Sc3RhGa3Si2 (space group P-62m) | PBEsol | V/N: 16.4 Å^3/atom
monoclinic TiCr2Te5S (space group Cm, monoclinic) | rVV10 | V/N: 26.0 Å^3/atom
Lu2Sn2O7 (space group Fd-3m) | MACE-MPA-0 (machine-learned potential) | V/N: 12.5 Å^3/atom
rhombohedral NaAcPo2 (space group R-3m, rhombohedral) | HSE06 | V/N: 39.3 Å^3/atom
monoclinic Pb2CN2Br2 (space group C2/m, monoclinic) | PET-OMAD-S (machine-learned potential) | V/N: 22.7 Å^3/atom
D024 ZrPd3 (space group P6_3/mmc, hexagonal) | r²SCAN | V/N: 16.0 Å^3/atom; vs measured: volume = 15.74 Å³/atom (diffraction)
orthorhombic Y3Rh2ZnAu2 (space group Ama2, orthorhombic) | PET-OMAD-S (machine-learned potential) | V/N: 19.9 Å^3/atom
orthorhombic Ti3MoCo2Si3 (space group Amm2, orthorhombic) | r²SCAN | V/N: 13.5 Å^3/atom
LaBiPbSnO6 (space group R3) | OFR2 | V/N: 15.4 Å^3/atom
Pb2Sn2SeTe3 (space group Cmmm) | r2SCAN+rVV10 | V/N: 31.7 Å^3/atom
tetragonal MnCo4Al5 (space group P4/mmm, tetragonal) | r²SCAN (remark: doubtful) | V/N: 11.7 Å^3/atom
tetragonal TiNi4P2 (space group P4_2/mnm, tetragonal) | PET-OMat-S (machine-learned potential) | V/N: 11.7 Å^3/atom
tetragonal ScNi2Al2 (space group P4/nmm, tetragonal) | r²SCAN | V/N: 15.0 Å^3/atom
ScVO4 (space group Cmcm) | r²SCAN | V/N: 13.1 Å^3/atom; vs measured: ScVO4 (I41/amd): volume = 11.72 Å³/atom (diffraction)
tetragonal AgCu4 (space group I4/mmm, tetragonal) | r2SCAN+D4 | V/N: 12.5 Å^3/atom
tetragonal LaZr2Ir2 (space group I4/mmm, tetragonal) | PBEsol | V/N: 22.2 Å^3/atom